First-principles data

Within HISS+SOC, tetragonal tantalum tetratelluride in P4/mcc (+0.8% uniaxial strain along [001]) is found to have a cell volume per atom of 30 Å³ per atom. Experiment gives unstrained TaTe4 (P4cc) a volume of 28.89 Å³/atom (diffraction). rhombohedral SrCaSSe in R3m was studied in PET-OMat-S+D3(BJ) (machine-learned potential), where its cell volume per atom equals 26 Å³ per atom. Within MS-PBEl, BaSrS2O8 in R-3 is found to have a cell volume per atom of 15 Å³ per atom. tetragonal Mg2YNi2 in I4/mmm was studied in DFT (r2SCAN), where its cell volume per atom equals 18 Å³ per atom. Within PET-OMAD-S (machine-learned potential), monoclinic Cu2ZnIn2Se3S2 in Cm is found to have a cell volume per atom of 22 Å³ per atom. cubic VNi2Ga in Fm-3m was studied in DFT (r2SCAN), where its cell volume per atom equals 12 Å³ per atom. Experiment gives it a volume of 12.23 Å³/atom (diffraction). Within DFT-LDA, trigonal Ge3SeTe2 in P3m1 (+2.4% biaxial strain in the (0001) plane) is found to have a cell volume per atom of 25 Å³ per atom. rhombohedral Zr2AgAl3 in R-3m was studied in GAM, where its cell volume per atom equals 18 Å³ per atom. Within DFT (PBEsol), trigonal diniobium carbide in P-3m1 (+1.6% biaxial strain in the (10-10) plane) is found to have a cell volume per atom of 14 Å³ per atom. Within rMS-RPBEl, tetragonal Hf2WCu in P4/mmm is found to have a cell volume per atom of 17 Å³ per atom. Within hybrid DFT (HSE06), orthorhombic BaGa2Se2Te2 in Cccm is found to have a cell volume per atom of 33 Å³ per atom. trigonal MgHgTe2 in P3m1 (at 3 GPa) was studied in DFT (r2SCAN), where its cell volume per atom equals 32 Å³ per atom. tetragonal LuMo5 in P4/mmm was studied in DFT (r2SCAN), where its cell volume per atom equals 17 Å³ per atom. monoclinic nickel monoboride in P21/m was studied in hybrid DFT (HSE06), where its cell volume per atom equals 8 Å³ per atom. Experiment gives NiB (Cmcm) a volume of 8.02 Å³/atom (diffraction). orthorhombic PtRhB2 in F222 was studied in DFT (PBEsol) (remark: doubtful: it relaxed to a cell whose proportions differ from the given one's by over 8%), where its cell volume per atom equals 13 Å³ per atom. rhombohedral BaCa2SeO6 in R-3 was studied in optB88-vdW, where its cell volume per atom equals 15 Å³ per atom.